Simulation summary

| Crystal | Space group | Case | lab value | Method | Volume [Å³ per atom] |
|---|---|---|---|---|---|
| AlB2P2As | I-4m2 | -1.5% biaxial strain in the (100) plane | - | DFT (PBEsol) | 15 |
| HfZrTiTeS5 | #1 | - | - | HSE06+D3(BJ) | 22 |
| Pb2SnSe3 | Pmmn | - | - | r2SCAN50 | 29 |
| Y2PtAu | #123 | - | - | PET-OMat-S (machine-learned potential) | 22 |
| TiSe | Pnma | - | volume 17.56 Å³/atom (diffraction) | SevenNet-l3i5 (machine-learned potential) | 18 |
| HfZr2SiC4 | #156 | -1.5% biaxial strain in the (11-20) plane | - | DFT (PBEsol) | 14 |
| AgIr7 | P4/mmm | - | - | DFT (PBEsol) | 14 |
| Ti2TaSn | #225 | - | - | DFT (PBEsol) | 17 |
| Mg6AlSn | P4/mmm | - | - | DFT (PBEsol) | 21 |
| Be2Mg2Se3Te | #160 | -2% uniaxial strain along [1-100] | - | MACE-MPA-0 (machine-learned potential) | 23 |
| Ca2AuSb | #225 | - | - | PET-MAD-S 1.6 (machine-learned potential) | 26 |
| GaB2NSb2 | #156 | - | - | DFT-LDA | 16 |
| Ti3Al | #194 | - | volume 16.72 Å³/atom (300 K, diffraction) | HISS | 16 |
| Y3RuZn2 | #123 | - | - | DFT (PBEsol) | 21 |
| WPt2Cu | #47 | - | - | hybrid DFT (HSE06) | 14 |
| KTlO2 | #166 | - | - | DFT (PBEsol) | 16 |
| BaSeO3 | #11 | - | - | PET-OMat-S+D3(BJ) (machine-learned potential) | 18 |
| Hg5Se3Te2 | #160 | - | - | hybrid DFT (HSE06) | 32 |
| CuCl3 | #12 | -1.2% uniaxial strain along [001] | - | rVV10 | 22 |
| BaPtSi3 | #107 | - | - | SevenNet-0 (machine-learned potential) | 20 |
| HfPdAgSi2 | I-4m2 | - | - | r2SCAN-L | 16 |
| MgNiP | #187 | - | - | DFT-LDA | 14 |
| AuSbAs | #156 | - | - | DFT-LDA | 21 |
| CuAt | #216 | - | - | LAK | 32 |
| BaInAl2Ge | #44 | - | - | DFT (PBEsol) | 24 |
| LaSbO4 | #88 | - | - | DFT-LDA | 14 |
| Zr4Pt4PbGeSn2 | Cm | - | - | DFT (PBEsol) | 21 |
| Ag5PdSn2 | I4/mmm | - | - | DFT (r2SCAN) | 18 |
| zinc-blende GeC | F-43m | - | - | rev-vdW-DF2 | 12 |
| NbAuAl2 | #123 | -2% biaxial strain in the (100) plane | - | DFT (r2SCAN) | 16 |
| Ba8NiPt3 | R-3m | - | - | DFT (PBEsol) | 42 |
| zinc-blende ZnSe | F-43m | -0.5% uniaxial strain along [110] | unstrained ZnSe (F-43m): volume 22.76 Å³/atom (diffraction) | Stillinger-Weber (force field) | 23 |